DFT results

When SrCo2(AsO4)2 (P-1) is measured, the volume is 12.70 Å³/atom (diffraction). We ran r2SCAN+U on SrCo2(AsO4)2 (P-1) and found that its volume is 12.8 Å³/atom. When the Sm-Pd-In compound Sm₂Pd₂In (P4/mbm, #127) is calculated with r2SCAN (remark: 4f levels left out), the calculated band gap is 0.00 eV.